DFT results

* orthorhombic cesium lead iodide (CsPbI₃) in Amm2, orthorhombic: rSCAN (remark: doubtful: it includes the strain energy of another functional's geometry) enthalpy of formation -1.29 eV atom⁻¹ [experiment: CsPbI3 (Pnma): formation enthalpy -538.9 kJ/mol, or -1.117 eV/atom (solution calorimetry in DMSO)]
* Ge3Si7 in R3m, +0.8% biaxial strain in the (010) plane: GFN1-xTB (tight binding) harmonic average of the effective mass of holes over crystal directions 0.215 m0, E_strained − E_unstrained 1.378 meV/atom, mean in-plane stress (negative in compression) 1.235 GPa
* hexagonal sodium nitride (Na₃N) in P6₃/mmc, hexagonal: DFT (LDA) (remark: doubtful: the cell is unstable against strain in DFT) bulk modulus B 38 GPa
* monoclinic BiScCaTe₂Se₂ in P2/m, monoclinic: hybrid DFT (HSE06) theoretical minimum direct energy gap 1.584 eV
* YNiBi in F-43m, on the lattice of YPtBi: DFT (PBEsol) total magnetic moment per atom 0.00 μB per atom
* trigonal Al₆P₅N in P31m, trigonal: GFN1-xTB (tight binding) lowest optical-branch frequency at the BZ center (negative for an imaginary mode) 97.90 cm^-1
* SnSi4C5 in I-4m2, +3.38% shear strain between [110] and [001]: DFT (PBE) conduction-band effective mass 0.30 m0
* hexagonal close-packed lutetium, +1% (0001) biaxial strain: PET-OMAD-S (machine-learned potential) E_strained − E_unstrained 1.816 meV/atom, mean in-plane stress (negative in compression) 1.058 GPa
* rhombohedral WZr₄C₅ in R-3m, rhombohedral, uniaxial strain ∥ [0001]: +2.4%: RPBE theoretical band gap 0.00 eV
* monoclinic SeSi₃O₈ in C2, monoclinic: DFT (PBEsol) average of the 4 shortest interatomic distances from the Se site 1.849 angstrom
* orthorhombic CuNiCo₂ in Pmm2, orthorhombic, -3.6% (001) biaxial strain: DFT (PBEsol) DOS near E_F (about ±0.2 eV) 1.043 states/eV per atom, mean Fermi velocity ⟨v_F⟩ 2.497 10⁵ m/s, spin polarization near the Fermi level -68.58 %, maximum spin magnetic moment on a single atom 1.555 μ_B, E_strained − E_unstrained 33.23 meV/atom, mean in-plane stress (negative in compression) -14.10 GPa
* rhombohedral AgAsSe₂ in R-3m, rhombohedral: PET-MAD-S 1.6 (machine-learned potential) enthalpy of formation -0.08 eV atom⁻¹ [experiment: AgAsSe2 (phase not stated): formation enthalpy -54.4 kJ/mol (298 K, EMF)]
* rhombohedral GeSe in R3m: DFT (PBEsol) ρ 5.792 g/cm³, mean nearest-neighbour (NN) spacing 2.669 angstrom, lattice parameter along the a axis 3.916 angstrom, lattice constant c 9.820 angstrom, average of the 6 shortest interatomic distances from the Se site 2.797 angstrom [experiment: c = 10.01 Å (powder XRD); GeSe (orthorhombic, Pnma): density 5.52 g/cm³]
* rhombohedral AlIn₆As₄Sb₃ in R3m, rhombohedral, -2% (0001) biaxial strain: DFT (PBE) strain along the (0001) plane normal 1.162 %
* orthorhombic Au₂CsBr₃ in Cmcm, orthorhombic: PET-OMat-S (machine-learned potential) volume per atom 36.7 Å^3/atom
* Hg6Si2O7 in C2/m, +0.5% uniaxial strain along [010]: DFT (PBEsol) volume per atom 16.9 Å^3/atom [experiment: unstrained Hg6Si2O7 (C2/m): volume 16.74 Å³/atom (diffraction)]